Calculated properties

When Li$_{4}$HF$_{3}$ (space group Pm$\bar{3}$m) ([110], [001] shear strain component = +1.5%) is calculated with HSE06, the calculated min. direct gap is 8.598 eV, the elastic strain energy is 0.350 meV/atom and the tangential stress is 0.927 GPa.
We ran LDA (VWN) on SnS (space group Cmc2$_{1}$) (at 4 GPa) and found that its calculated min. direct gap is 0.654 eV. As measured, SnS (orthorhombic layered Pmcn, Pnma) at ambient pressure has a smallest direct gap of 1.29 eV (300 K, polarised photoluminescence).
We ran MS0 on KLi2As (space group R3m) (on the lattice of KLi2P) and found that its calculated min. direct gap is 0.691 eV.
We ran HSE06 on ordered Ga$_{0.2}$Al$_{0.8}$As (space group R3m) and found that its calculated min. direct gap is 2.167 eV.
When In2Ga3As4Sb (space group I-4m2) is calculated with HSE06, the calculated min. direct gap is 0.413 eV and the hole effective mass m$_{h}$* harmonically averaged over directions is 0.078 m₀.
We ran HSE06 on MgAgCl3 (space group P-31m) (-1.2% biaxial strain in the (11-20) plane) and found that its calculated min. direct gap is 4.684 eV.
When SnSb$_{2}$Te$_{4}$ (space group R$\bar{3}$m) (ε$_{biax}$ = +2.4% in the (0001) plane) is calculated with r²SCAN+rVV10, the calculated min. direct gap is 0.276 eV.
When Cs$_{3}$Br$_{2}$I (space group P$\bar{3}$m1) is calculated with HSEsol, the calculated min. direct gap is 4.739 eV.
We ran HSE06 on CsScSe2 (space group C2/c) and found that its calculated min. direct gap is 3.089 eV.
When InGa3Al2P6 (space group P3m1) is calculated with M05-2X, the calculated min. direct gap is 4.207 eV.
When Ba$_{2}$AlTaO$_{6}$ (space group Fm$\bar{3}$m) is calculated with SCAN+rVV10, the calculated min. direct gap is 4.073 eV.
We ran r²SCAN on ordered Mg$_{0.5}$Zn$_{0.5}$O (space group I4$_{1}$/amd) and found that its calculated min. direct gap is 3.878 eV. Measurements on Mg0.5Zn0.5O (alloy, P63mc) find a band gap of 4.5 eV (film).
We ran PBE0 on CaZn$_{7}$O$_{8}$ (space group P3m1) (ε$_{biax}$ = +2.25% in the (10$\bar{1}$0) plane) and found that its calculated min. direct gap is 3.373 eV.
We ran WC on BaMg$_{2}$Sb$_{2}$ (space group I4/mmm) (with the lattice vectors of BaMg$_{2}$Bi$_{2}$) and found that its calculated min. direct gap is 0.831 eV.
When MnSiO$_{3}$ (space group R$\bar{3}$) (ε$_{biax}$ = -0.8% in the (0001) plane) is calculated with HISS, the calculated min. direct gap is 6.822 eV, the max. atomic spin moment m$_{s}$ is 4.338 Bohr magnetons, the elastic strain energy is 2.011 meV/atom and the average in-plane stress (tensile positive) is -4.340 GPa.
When MgSnTeO$_{6}$ (space group P312) is calculated with HSE06, the calculated min. direct gap is 4.111 eV.
We ran HSE06 on CsAsN2 (space group Fd-3m) and found that its calculated min. direct gap is 1.529 eV.
We ran DD-RSH-CAM on Pb3Zn2Se5 (space group R3m) (+2% biaxial strain in the (0001) plane) and found that its calculated min. direct gap is 1.315 eV.
We ran HSE06 on chalcopyrite ZnSiP$_{2}$ (at 5 GPa) and found that its calculated min. direct gap is 1.913 eV. Experimentally, ZnSiP2 (I-42d) at ambient pressure has a smallest direct gap of 2.96 eV (300 K, electroreflectance).
We ran revPBE0 on CaC2-type BaO$_{2}$ (+1.5% uniaxial deformation along [001], cell otherwise fixed) and found that its calculated min. direct gap is 4.720 eV.
We ran HSE06 on In4NP2As (space group P-4m2) and found that its calculated min. direct gap is 0.312 eV.
We ran r²SCAN on AgTl$_{4}$AlSe$_{8}$ (space group P$\bar{4}$2m) and found that its calculated min. direct gap is 0.156 eV.
When WSSe (space group R3m) (at 2 GPa) is calculated with HSE06+D3(BJ), the calculated min. direct gap is 2.272 eV. Experiment gives WSSe (alloy, P63/mmc) an optical gap of 1.77 eV (1 layer, micro-photoluminescence peak).
We ran DD-RSH-CAM on ordered In$_{2}$STe$_{1.5}$Se$_{0.5}$ (space group P1) (ε$_{biax}$ = -1% in the (010) plane) and found that its calculated min. direct gap is 2.100 eV.
We ran PBEsol on MgGeP$_{2}$O$_{8}$ (space group C2/m) and found that its calculated min. direct gap is 3.535 eV.
When Cs$_{2}$HgGeSe$_{4}$ (space group I$\bar{4}$2m) ([110] axis strained uniaxially by -2.4%) is calculated with LDA, the calculated min. direct gap is 1.576 eV.
We ran HSE06 on ordered Rb$_{0.5}$Na$_{0.5}$CdP (space group P4mm) (with the lattice vectors of RbNaMg$_{2}$P$_{2}$) and found that its calculated min. direct gap is 0.948 eV.
We ran LDA on Ca2Zn3SSe4 (space group R3m) and found that its calculated min. direct gap is 1.583 eV.
We ran HSE06 on α-AgGaO$_{2}$ (space group R$\bar{3}$m) ([1$\bar{1}$00] axis strained uniaxially by +3%) and found that its calculated min. direct gap is 3.428 eV. In the lab, unstrained AgGaO2 (β, cristobalite structure, Pna21) shows a band gap of 2.18 eV.
When BaHfN$_{2}$ (space group P4/nmm) is calculated with HSE06, the calculated min. direct gap is 2.358 eV. In experiments on it, the smallest direct gap is 2.18 eV (298 K, diffuse reflectance).
We ran HSE06 on Pb4Cd2S3Se3 (space group C2/m) (+1.5% uniaxial strain along [010]) and found that its calculated min. direct gap is 1.094 eV, its elastic strain energy is 1.245 meV/atom and its stress along the uniaxial loading direction (positive for tension) is 1.024 GPa.
When AgF (space group P6$_{3}$/mmc) (ε$_{biax}$ = +2.4% in the (0001) plane) is calculated with HSE06 (remark: doubtful: it relaxed to a cell whose proportions differ from the given one's by over 8%), the calculated min. direct gap is 1.961 eV, the elastic strain energy is 2.396 meV/atom and the average in-plane stress (tensile positive) is 1.059 GPa. Experiment gives unstrained AgF (Fm-3m) a smallest direct gap of 4.63 eV (single crystal, direct transition at zone centre).